* Ge2MoCrTe6, 2D slab: PBEsol ionization energy 5.03 eV
* orthorhombic Ta2O5 (tantalum pentoxide) (Cmmm, no. 65), uniaxial strain ∥ [001]: +3%, transverse dimensions constant: HSE06@PBE computed direct band gap 4.249 eV [lab value: unstrained Ta2O5 (Amm2): band gap 4.0 eV (powder, diffuse reflectance)]
* orthorhombic ordered Sn0.5Si0.5O2 (C222_1, no. 20): PBEsol electron effective mass m* 0.54 m0
* CaFe2O4 (Cmcm), +1% uniaxial strain along [001]: PBEsol magnetization M 1.06 μB per atom
* monoclinic AlBN2 (Cm, no. 8), +1% (001) biaxial strain: PET-OMat-S (machine-learned potential) cell volume per atom 9.0 Å³/atom
* hexagonal FeSc2O3S (P-6m2, no. 187): PET-OMat-S (machine-learned potential) (remark: doubtful: it relaxed to a cell whose proportions differ from the given one's by over 8%) cell volume per atom 16.4 Å³/atom
* tetragonal ordered PbS0.2Te0.8 (I4/mmm, no. 139), at 1.5 GPa: PBE harmonic average of the effective mass of holes over crystal directions 0.128 m0
* rhombohedral NiCo3Si4 (R3, no. 146): PBE cell volume per atom 11.0 Å³/atom
* trigonal selenium: PBE+D3(BJ) cell volume per atom 24.4 Å³/atom [lab value: volume 26.10 Å³/atom (diffraction)]
* TiTaSiGe (Pmmm): PET-OMat-S (machine-learned potential) bulk elastic modulus 145 GPa
* orthorhombic MgTi2O5 (magnesium dititanate) (Cmc2_1, no. 36): r2SCAN (remark: doubtful: it includes the strain energy of another functional's geometry) energy difference ΔE with respect to the Cmcm phase 22.93 meV/atom
* Bi5Sb3 (R3m), +1.6% uniaxial strain along [11-20]: r2SCAN lattice constant a 8.946 Å, c 12.03 Å, mass density 8.340 g/cm^3, mean distance to the closest neighbouring atom 3.009 Å, distance from antimony to the closest atom in its first coordination shell 2.999 Å, longest Sb bond length in the first coordination shell 3.015 Å
* rhombohedral AlGa2InO6 (R3, no. 146): SevenNet-l3i5 (machine-learned potential) ΔE_f -2.01 eV per atom
* monoclinic Zn2NiBa2F10 (C2/m, no. 12): PBE+U lattice constant a 18.79 Å, b 6.030 Å, c 8.057 Å, conventional unit cell angle β 111.2 deg
* monoclinic GeSi2N4 (Cc, no. 9), -0.75% (001) biaxial strain: HSE06@PBE computed direct band gap 5.178 eV
* monoclinic ordered Sn0.75Ge0.25 (C2/c, no. 15), -3.6% (001) biaxial strain: GFN1-xTB (tight binding) strain-induced change in total energy 30.23 meV/atom, average in-plane stress (tensile positive) -6.920 GPa
* cubic ZrLu3Se4 (Pm-3m, no. 221): PBE (remark: doubtful) average DOS within approximately ±0.2 eV of the Fermi level 0.678 states/eV per atom
* Zr2PtZn (P4mm): MACE-MPA-0 (machine-learned potential) lowest Γ-point phonon frequency excluding acoustic modes (imaginary reported as negative) 91.16 1/cm
* orthorhombic Zr2SrCaO6 (Cmmm, no. 65): SevenNet-0+D3(BJ) (machine-learned potential) cell volume per atom 13.8 Å³/atom
* hcp zinc (P6_3/mmc, no. 194), biaxially strained by +2.25% in the (11-20) plane, cell otherwise fixed: PBEsol mean distance to the closest neighbouring atom 2.609 Å, distance from zinc to the closest atom in its first coordination shell 2.609 Å, longest Zn bond length in the first coordination shell 2.895 Å
* rhombohedral Ti2NbHf2C5 (R3m, no. 160), +1.5% (0001) biaxial strain: r2SCAN cell volume per atom 11.6 Å³/atom
* orthorhombic W3NbSe8 (Imm2, no. 44), +2% (010) biaxial strain: GFN1-xTB (tight binding) average DOS within approximately ±0.4 eV of the Fermi level 0.305 states/eV per atom, strain-induced change in total energy 8.086 meV/atom, average in-plane stress (tensile positive) 3.284 GPa
* ZrS2 (zirconium disulfide), 2D slab, +0.75% uniaxial strain along the shortest lattice vector: PBE0@PBE EA 4.47 eV
* cubic SnRh2Ni (Fm-3m, no. 225): PBE average DOS within approximately ±0.2 eV of the Fermi level 1.286 states/eV per atom, average Fermi velocity 1.785 10⁵ m/s, spin polarization near E_F -74.03 %, highest spin magnetic moment among all atomic sites 0.641 μB, Drude ħω_p (rms average over x, y and z) 3.953 eV, direction-averaged resistivity scaling figure of merit (ρ_0λ) 10.64 10⁻¹⁶ Ω m²